r2SCAN run on K3Sr2Ca2Bi3F20 (Cmm2, no. 35) finished: theoretical band-gap energy = 5.21 eV
r2SCAN+rVV10 run on NaCu3Zn2Sn2Se8 (P-4, no. 81) finished: volumetric mass density = 5.25 g/cc, signed distance to the hull of all other phases (positive above) = 43 meV/atom, E_coh = 3.36 eV per atom
r2SCAN run on yttrium lead antimonide (YPb2Sb2) (R-3m, no. 166) finished: total magnetic moment per atom = 0.00 μ_B/atom
HSE06 with spin-orbit coupling where it matters, averaged at 300 K, over all directions run on Ag2SnBr4 (I4/mmm) finished: direction-averaged hole mass from HSE06 = 0.19 m₀
r2SCAN run on CsGaS2-mC16 finished: mean atomic volume = 31.6 Å³/atom [measured: volume = 30.83 Å³/atom (diffraction)]
r2SCAN run on Sr3AlHfTaO9(11-20) slab (P3c1, no. 158) finished: γ_surf = 1.53 J/m2
r2SCAN run on Ba-Pt-Ag-Cd compound Ba2Pt3Ag6Cd8 (R-3m, no. 166), (02-21) face finished: work function φ = 3.58 eV
r2SCAN run on BiFeCl4 (Pban) finished: volumetric mass density = 3.56 g/cc, signed distance to the hull of all other phases (positive above) = 38 meV/atom, E_coh = 3.05 eV per atom